Computed values

According to DFT-PBEsol, Cu2CoCrO4 (space group P-3m1) (spins 120° spiral) has a calculated E$_g$ of 0.44 eV. According to rev-vdW-DF2, AuCl$_3$ (space group P2$_1$/c) (+2.25% biaxial (001) strain at constant perpendicular cell length) has a calculated E$_g$ of 1.09 eV. At the evGW0@r2SCAN level, SnPb$_2$S$_3$ (space group Pmmn) (+1% biaxial (001) strain at constant perpendicular cell length) shows a calculated E$_g$ of 1.22 eV. According to DFT (r2SCAN), Rh8Cu (space group I4/mmm) (on the lattice of Co8Cu) has a calculated E$_g$ of 0.00 eV. According to DFT (LDA), V$_2$PtTe$_6$ (space group C2/m) has a calculated E$_g$ of 0.00 eV. At the DFT (LDA) level, PdTa$_4$ (space group I4/m) shows a calculated E$_g$ of 0.00 eV. According to r2SCAN+SOC, SnTaSSe$_3$ (space group P3m1) has a calculated E$_g$ of 0.00 eV. At the PBEsol+SOC level, MnFe (space group P4/nmm) shows a calculated E$_g$ of 0.00 eV. According to DFT-PBEsol, ZrTiMn2Cu8Ga4 (space group I4/mmm) has a calculated E$_g$ of 0.00 eV. At the evGW0@r2SCAN level, AlIrF$_6$ (space group R$\bar{3}$) shows a calculated E$_g$ of 7.10 eV. At the DFT (r2SCAN) level, Sr2FeNbO6 (space group C2/m) (+2.4% uniaxial strain along [010]) (remark: not the ground state) shows a calculated E$_g$ of 0.95 eV. Measurements on unstrained Sr2FeNbO6 (cubic double perovskite, Fm-3m) find a band gap of 2.06 eV. At the hybrid DFT (HSE06) level, NbLi$_3$O$_4$ (space group I$\bar{4}$2m) (fixed Li$_3$VO$_4$ cell) shows a calculated E$_g$ of 7.12 eV. At the DFT (r2SCAN) level, CdCaOS (space group P6$_3$mc) (+1.5% uniaxial deformation along [0001], cell otherwise fixed) shows a calculated E$_g$ of 2.14 eV. At the MS2 level, Au$_2$SrGeS$_2$Se$_2$ (space group C2) (remark: doubtful: the cells may differ in a second way, such as a distortion that only some of them made, so their differences needn't come from the stated change) shows a calculated E$_g$ of 1.26 eV. According to DFT (LDA), CuV$_2$ (space group P$\bar{3}$m1) has a calculated E$_g$ of 0.00 eV. According to hybrid DFT (HSE06), fergusonite NbGdO$_4$ (+2% uniaxial deformation along [010], cell otherwise fixed) (remark: doubtful: the k-points may have missed a band edge, or a crossing of bands) has a calculated E$_g$ of 5.13 eV. In the lab, unstrained NbGdO4 (monoclinic fergusonite, C2/c) shows a band gap of 4.93 eV (powder, UV-vis diffuse reflectance). According to hybrid DFT (HSE06), CuPtZr$_4$ (space group I422) ((100) biaxial strain, ε = +1%) has a calculated E$_g$ of 0.00 eV. According to r2SCAN+D3(BJ), C26H16 (space group P-1) (at 1 GPa) has a calculated E$_g$ of 0.00 eV. Measurements on C26H16 (P-1) at ambient pressure find an optical gap of 1.4 eV (lowest singlet exciton). According to SG4, Sn$_2$PbMgSe$_4$ (space group P2/m) ([100], [010] shear strain component = +5.4%) has a calculated E$_g$ of 0.00 eV. At the hybrid DFT (HSE06) level, MgCu$_2$Cl$_4$ (space group Aem2) shows a calculated E$_g$ of 2.91 eV. At the PBEsol+D3(BJ) level, CaCdZn2O4 (space group P3m1) shows a calculated E$_g$ of 0.78 eV. According to hybrid DFT (HSE06), Zn$_2$Mg$_2$SeTe$_3$ (space group P3m1) has a calculated E$_g$ of 2.41 eV. According to hybrid DFT (HSE06), AuScHg (space group P$\bar{6}$2m) has a calculated E$_g$ of 0.00 eV. According to HSE06+D3, MoW$_2$Se$_4$Te$_2$ (space group P3m1) has a calculated E$_g$ of 1.15 eV.